With DFT-PBE, we obtain for the MnTa(100) surface in #65 (11.1 Å film) a mean distance to the closest neighbouring atom of 2.547 Å, a film thickness (nucleus to nucleus) of 9.645 Å and a smallest interatomic separation of 2.478 Å.
With rev-vdW-DF2, we obtain for GaNb2C in #194 a density of states within about 0.4 eV of the Fermi energy of 0.386 states/eV per atom.
Calculations on ScBSO2 in #9 with DFT-PBE yield a m_e* of 1.60 m_e.
Calculations on the PtSnS4(110) surface in #74 (7.6 Å film) with SevenNet-0 (machine-learned potential) yield an E_surf of 0.3 J/m².
Calculations on Zn3Hg2S4Se in #160 with Stillinger-Weber (force field) (remark: without LO-TO splitting) yield a highest phonon wavenumber at q = 0 (without LO–TO splitting) of 450 1/cm.
With HSE06@PBE, we obtain for a neutral Si interstitial in CdZnSiO4 in I212121 (28-atom cell) (remark: doubtful) a calculated largest energy gap near the Fermi level of 1.837 eV.
Calculations on W3MoTe8 in P-6m2 with PBEsol0 yield a calculated largest energy gap near the Fermi level of 1.931 eV and a calculated HOMO-LUMO energy gap ΔE_HL of 1.931 eV.
With PBE0, we obtain for thortveitite-type Sc2Si2O7 a calculated bandgap energy of 7.3 eV.
Calculations on NbTaC2 in #6 with DFT-PBE (remark: doubtful: the cells may differ in a second way, such as a distortion that only some of them made, so their differences needn't come from the stated change) yield a density of states within about 0.4 eV of the Fermi energy of 0.471 states/eV per atom.
Calculations on Te substituting for Sb (site 3 of 3) in Al4PSb3 in Cm (16.7% Te) with DFT-PBEsol yield a cell length a of 15.55 Å, a b of 4.266 Å, a c lattice constant of 7.323 Å, a ⟨d_NN⟩ (dopant site, 4-fold coordination) of 2.734 Å and a lattice volume change on a per-atom basis of 0.109 %.
Calculations on Pt2GeSi in #4 with r2SCAN+D3(BJ)-ATM+SOC yield a density of states within about 0.2 eV of the Fermi energy of 0.272 states/eV per atom.
With DFT-PBEsol, we obtain for the (10-10) surface of LaYO3 in R32 (3.5 Å film) an electron affinity χ of 1.7 eV.
With DFT (LDA), we obtain for GaInSeTe in #156 a formation energy from the elements of -0.4 eV atom⁻¹.
With DFT (r2SCAN), we obtain for Sb(In)⁰ (next to 1 As and 3 Sb) in In2AsSb in #156 (36-atom cell) a mean outward relaxation of the nearest neighbours around the defect of 0.126 Å and a maximum atomic displacement in the host lattice of 0.264 Å.
With PBE+D3(BJ), we obtain for a neutral O vacancy in L-SbOF in Pnma (24-atom cell) a mean outward relaxation of the nearest neighbours around the defect of -0.077 Å and a maximum atomic displacement in the host lattice of 0.368 Å.
Calculations on the (110) surface of zinc-blende ZnSe in F-43m (10.0 Å film) with DFT-PBEsol yield an electron affinity χ of 3.9 eV. As measured, it has an electron affinity of 4.12 eV ((110) face, photoemission ionisation energy minus band gap).
Calculations on In4ScY3O12 in #146 with DFT-PBE yield a m_e* of 0.39 m_e.
With DFT-PBE, we obtain for the AlBiO3(001) surface in #12 (13.5 Å film) a calculated bandgap energy of 1.6 eV.
Calculations on the AlSb(110) surface in #216 (10.9 Å film) with DFT (r2SCAN) yield an ionization potential of 5.1 eV. When the (110) surface of AlSb (F-43m) is measured, the ionisation energy is 5.22 eV (single crystal, (110) face, 2e+17 carriers per cm³, 300 K, p-type, photoemission threshold).
Calculations on the In3PAs2(11-20) surface in #156 (4.3 Å film) with DFT-PBEsol yield an electron affinity χ of 3.6 eV.
With PET-MAD-S 1.6 (machine-learned potential), we obtain for V4NbHf in #166 a volume per atom of 16 Å³ per atom.
Calculations on the Ta2O5(010) surface in #65 (19.7 Å film) with HSE06@PBE yield an electron affinity χ of 4.0 eV. Experimentally, Ta2O5 (phase not stated) has an electron affinity of 3.3 eV.
Calculations on the wurtzite AlN(11-20) surface (7.8 Å film) with DFT-PBE yield an ionization potential of 5.6 eV. Measurements on AlN (P63mc) find an ionisation energy of 9.5 eV (air-exposed epitaxial film, unchanged after sputter and anneal, synchrotron ARUPS).
Calculations on Al4GaAs5 in #44 with GLLB-SC yield a calculated minimum direct band gap of 2.528 eV.